compound & space group & system & theory & remark & result & expt. \\
\hline
ordered Hf0.625Zr0.375Si & C2 & - & PBE & - & E_form -0.9 eV atom⁻¹ & - \\
ordered Sc0.8Al0.2N & I4/mmm & at 5 gigapascals & PBE & without LO-TO splitting & highest-frequency Γ mode without LO–TO splitting 759 cm^-1 & - \\
ordered Ga0.75Al0.25Sb & Amm2 & under uniaxial strain of -1% in the [010] direction & LDA & - & calculated lowest direct bandgap 0.177 eV & - \\
ordered Sn0.2Ge0.8S0.2Se0.8 & C2/m & biaxially strained by +1% in the (001) plane & PBEsol & - & d_max from Sn to its first coordination shell 2.919 Å; relative change in the (001) interplanar spacing -0.615 % & - \\
ordered In0.5Al0.5N & R-3m & with the lattice vectors of ScAlN2 & PBE & - & average nearest-neighbour interatomic distance 2.110 Å; average of the 6 shortest interatomic distances from the In site 2.257 Å & - \\
FeCoNi & Imm2 & under uniaxial strain of +3% in the [010] direction & PBE & - & calculated band-gap energy 0.0 eV & - \\
beta-SbO2 & - & under uniaxial strain of -1.5% in the [100] direction & PET-OMAD-S+D3(BJ) (machine-learned potential) & - & average volume per atom 12 Å³ per atom & unstrained SbO2 (C2/c): volume 12.66 Å³/atom (diffraction) \\
ordered W0.25Mo0.75S1.5Se0.5 & Pm & under uniaxial strain of -0.5% in the [010] direction & PBE+D3(BJ) & doubtful & electron effective mass 0.65 m_0 & - \\
NaLaTi2O6 & Amm2 & strained +1.8% in shear between [010] and [001] & AM05 & doubtful & harmonic average of the effective mass of holes over crystal directions 1.300 m_0 & - \\
TaInB4 & Pmmm & - & r2SCAN+SOC & - & electronic density of states at the Fermi level N(E_F) 0.243 states/eV per atom & - \\
Ta2NbVSi4 & Pmmm & - & PET-OMAD-S (machine-learned potential) & - & average volume per atom 15 Å³ per atom & - \\
Ni3Fe & R-3m & at 6 gigapascals & PBEsol & - & magnetic moment 1.0 μB/atom & Fe0.25Ni0.75 (Pm-3m) at ambient pressure: saturation moment per atom 1.22 μB (single crystal, 300 K, atomically ordered, volume magnetization) \\
FePdCo2 & I4/mmm & (001) plane strained biaxially by +2.4%, remaining dimensions unchanged & PBEsol & - & density of states within about 0.2 eV of the Fermi energy 1.024 states/eV per atom; average electron speed at the Fermi level 3.149 10⁵ m/s; spin polarization P close to the Fermi level -71.31 %; largest on-site spin moment 2.833 μ_B; total energy per atom referenced to zero strain 18.50 meV/atom; half-trace of the in-plane stress tensor (compression negative) 9.834 GPa & - \\
TiCl4 & C2/c & - & RPBE & doubtful: it includes the strain energy of another functional's geometry & E_form -1.5 eV atom⁻¹ & - \\
Fe3NiB4 & Pm & +1.6% biaxial strain in the (010) plane & PET-OMat-S (machine-learned potential) & - & total energy per atom referenced to zero strain 4.997 meV/atom; half-trace of the in-plane stress tensor (compression negative) 6.206 GPa & - \\
ordered KTa0.5Nb0.5O3 & P4/mmm & at 2 gigapascals & rSCAN & doubtful & harmonic average of the effective mass of holes over crystal directions 1.463 m_0 & - \\